1. cubic diamond (C), -2% uniaxial strain parallel to [001]: GW (G₀W₀@PBEsol) computed min. direct gap 6.941 eV; vs experiment: unstrained C (Fd-3m): smallest direct gap 7.3 eV (ultraviolet reflectance with Kramers-Kronig analysis)
2. rhombohedral SnGeSeTe (space group No. 160): HSE06@PBE computed min. direct gap 0.634 eV
3. orthorhombic AlB3N4 (space group No. 38): HSE06 computed min. direct gap 4.219 eV
4. willemite-II Si3N4 (space group No. 220), biaxially strained by +2% in the (001) plane: GFN1-xTB (tight binding) computed min. direct gap 4.621 eV; vs experiment: unstrained Si3N4 (cubic spinel, Fd-3m): band gap 4.8 eV (powder, soft X-ray absorption and emission spectroscopy)
5. orthorhombic SrZrO3 (space group No. 38): PBEsol computed min. direct gap 3.668 eV
6. trigonal Al3P2As (space group No. 156), +1.5% axial strain along [0001] at fixed cross-section: PBE0 computed min. direct gap 3.958 eV
7. orthorhombic Mg6CdZnSe8 (space group No. 65), biaxially strained by +0.5% in the (100) plane: SCAN computed min. direct gap 0.701 eV
8. tetragonal TiWO5 (space group No. 107): vdW-DF-cx computed min. direct gap 0.697 eV
9. rhombohedral GaAlSb2 (space group No. 160): PBEsol+D3(BJ) computed min. direct gap 0.480 eV
10. BaAl2B2O7 (space group R32), +3% biaxial strain in the (0001) plane, other dimensions held: HSE06@PBE computed min. direct gap 6.262 eV; vs experiment: unstrained BaAl2B2O7 (R32): optical gap 6.19 eV
11. cubic CsSnBr3 (space group No. 221), biaxially strained by +2.4% in the (111) plane, cell otherwise fixed: GW (G₀W₀@PBE) computed min. direct gap 1.049 eV
12. rhombohedral GaAlN2 (space group No. 160): rev-vdW-DF2 computed min. direct gap 2.483 eV
13. w-BN, biaxially strained by +1.5% in the (0001) plane: PBEsol computed min. direct gap 8.029 eV; vs experiment: BN (hexagonal (layered), P63/mmc): smallest direct gap 6.42 eV (film, 300 K, photocurrent excitation spectroscopy)
14. orthorhombic Pb2BiTaO6 (space group No. 25), at 6 GPa: LDA computed min. direct gap 0.852 eV
15. hexagonal SnSiO4 (space group No. 187): HSE06 computed min. direct gap 4.715 eV
16. orthorhombic GeSi3 (space group No. 31): GW (G₀W₀@PBE) computed min. direct gap 1.079 eV
17. trigonal CdSc4Te7 (space group No. 164): PBE0 computed min. direct gap 2.635 eV
18. orthorhombic Hf3ZrO8 (space group No. 38), biaxially strained by +1.6% in the (001) plane, cell otherwise fixed: HSE06@PBE computed min. direct gap 6.259 eV
19. layered hexagonal AlN: GW (G₀W₀@PBE) computed min. direct gap 4.754 eV; vs experiment: AlN (F-43m): smallest direct gap 5.93 eV (film, spectroscopic ellipsometry)
20. rhombohedral HfZrNi2Sn2 (space group No. 160), +2% axial strain along [0001] at fixed cross-section: GW (G₀W₀@PBE) computed min. direct gap 1.117 eV
21. trigonal ZrSnSSe3 (space group No. 156): GW (G₀W₀@PBE) computed min. direct gap 1.654 eV
22. Hg6Si2O7 (space group C2/m), +2% biaxial strain in the (010) plane: HSE06@PBE computed min. direct gap 2.180 eV
23. rhombohedral MgHgS2 (space group No. 160): HSE06@PBE computed min. direct gap 1.710 eV
24. zinc-blende CdS (space group F-43m), +1% biaxial strain in the (001) plane: PBEsol computed min. direct gap 0.845 eV; vs experiment: unstrained CdS (sphalerite, F-43m): band gap 2.42 eV (298 K)